Computed values

lithium strontium antimonide (LiSrSb) in P6_3/mmc by DFT (PBEsol) -> elastic constant C13 20.50 GPa, elastic constant C33 48.57 GPa, elastic constant C44 31.55 GPa, median energy of the optical transitions 2.790 eV, Poisson's ratio (Hill average) 0.178, longitudinal speed of sound in a polycrystal 4.124 km/s
MgAl2O4 spinel in Fd-3m, +2.4% uniaxial strain along [111], other dimensions held by DFT (r2SCAN) (remark: without LO-TO splitting) -> highest zone-center phonon frequency 750 cm-1; vs measured: unstrained MgAl2O4 (cubic spinel, Fd-3m): highest zone-centre phonon 768 cm⁻¹ (single crystal, confocal Raman)
sodium gallium aluminum oxide (Na2GaAlO4) in I-4 by r2SCAN+D3(BJ) (remark: doubtful: it includes the strain energy of another functional's geometry) -> formation energy -2.41 eV/atom
zinc telluride (ZnTe) in P6_422, +4.5% shear strain between [0001] and [1-100] by DFT (r2SCAN) -> calculated band gap 0.97 eV; vs measured: unstrained ZnTe (zincblende, F-43m): band gap 2.3 eV
scandium cadmium aluminum oxide (ScCd3AlO6) in R3m, at 4 GPa by GW (G0W0 from PBEsol) -> calculated band gap 1.87 eV
intermetallic Co3Ni5 in P2/m by DFT (r2SCAN) -> formation energy -0.01 eV/atom
AlAs3NSb3 in Cm by DFT-LDA -> formation energy 0.11 eV/atom
Cs3InP2 in Ibam by DFT (r2SCAN) (remark: without LO-TO splitting) -> highest zone-center phonon frequency 262 cm-1
cubic PZr by DFT (PBEsol) -> density of states within about 0.4 eV of the Fermi level 0.433 states/eV per atom
magnesium sulfide (MgS) in F-43m by DFT (PBEsol) (remark: without LO-TO splitting) -> highest zone-center phonon frequency 334 cm-1; vs measured: MgS (Fm-3m): highest zone-centre phonon 240 cm⁻¹ (infrared spectroscopy)
titanium vanadium tin oxide (TiVSn2O8) in Immm by PBE0 (remark: doubtful: the cell and its end members may not have kept one structure) -> energy of mixing from VSnO4 and TiSnO4 in the Cmmm structure 5.889 meV/atom
Cu2Al2SeSTe2 in C2 by SCAN (remark: doubtful: it includes the strain energy of another functional's geometry) -> energy of mixing from CuAlSTe and CuAlSeTe in the I212121 structure -1.862 meV/atom
indium gallium aluminum antimonide (InGa2Al3Sb6) in P3m1, at 1 GPa by hybrid DFT (HSE06) -> calculated band gap 0.84 eV
Cs3HTe in Pm-3m by DFT (PBEsol) -> shear modulus (Hill average) 9.64 GPa, Young's modulus (Hill average) 23.16 GPa, elastic constant C11 30.51 GPa, elastic constant C12 4.11 GPa, elastic constant C44 7.80 GPa
rubidium cesium gold phosphide (RbCs4AuP2) in R-3m by DFT-LDA -> calculated smallest direct gap 1.072 eV
strontium copper oxide (SrCu3O4) in Cmmm, -1.5% uniaxial strain along [010] by DFT (PBEsol) (remark: doubtful) -> lowest optical phonon at the zone centre (negative if imaginary) 123.0 cm⁻¹
FeB-type HfSi in Pnma by r2SCAN+rVV10 (remark: doubtful: it includes the strain energy of another functional's geometry) -> formation energy -0.88 eV/atom; vs measured: formation enthalpy -34 kcal/mol (298 K, listed as formation energy)
intermetallic Pd2AgSn in P4/mmm, on the lattice of Au2AgSn by r2SCAN+rVV10 -> density of states within about 0.2 eV of the Fermi level 0.383 states/eV per atom
Al5As5GaN in P3m1 by DFT (r2SCAN) -> formation energy -0.53 eV/atom
CsAg2F3 in Immm by WC (remark: doubtful) -> hole mass (harmonic mean over directions) 1.892 m_e
zirconium mercury selenide (ZrHgSe2) in R-3m by PET-OMAD-S (machine-learned potential) -> elastic constant C44 7.39 GPa, Poisson's ratio (Hill average) 0.243, longitudinal speed of sound in a polycrystal 2.451 km/s, transverse speed of sound in a polycrystal 1.428 km/s, elastic Debye temperature 160.3 K
BiIn2P in I-42d by DFT (r2SCAN) (remark: without LO-TO splitting) -> highest zone-center phonon frequency 300 cm-1
ZrCuIn2 in P4/mmm by DFT (r2SCAN) -> calculated band gap 0.00 eV
AgCu2PS4 in Pmn2_1, +2.4% uniaxial strain along [010], other dimensions held by hybrid DFT (HSE06) -> calculated band gap 2.39 eV
tetragonal O3PbTi in P4mm by hybrid DFT (HSE06) -> calculated band gap 3.06 eV
Zn3Cd2In2S8 in F222 by BEEF-vdW -> volume 24.2 Å³/atom
scheelite-type CaO4Se by DFT (PBEsol) -> elastic constant C44 38.41 GPa, highest zone-centre vibration of the computed cell 831.2 cm⁻¹, Poisson's ratio (Hill average) 0.293, longitudinal speed of sound in a polycrystal 5.834 km/s, transverse speed of sound in a polycrystal 3.154 km/s, elastic Debye temperature 453.6 K
rubidium gold selenide (RbAuSe) in Cmcm by DFT (r2SCAN) -> mean electron effective mass 0.41 m_e
B3N2P in I-4m2 by vdW-DF3-opt1 -> formation energy -0.66 eV/atom
CdZn7S4Se4 in P3m1 by DFT (PBEsol) -> volume 21.4 Å³/atom
magnesium beryllium zinc telluride (MgBeZn2Te4) in R3m, -2.4% biaxial strain in the (10-10) plane by DFT (r2SCAN) -> calculated band gap 2.19 eV
AgC4GaN2P2 in Cmm2 by PET-OMAD-S (machine-learned potential) (remark: without LO-TO splitting) -> highest zone-center phonon frequency 2241 cm-1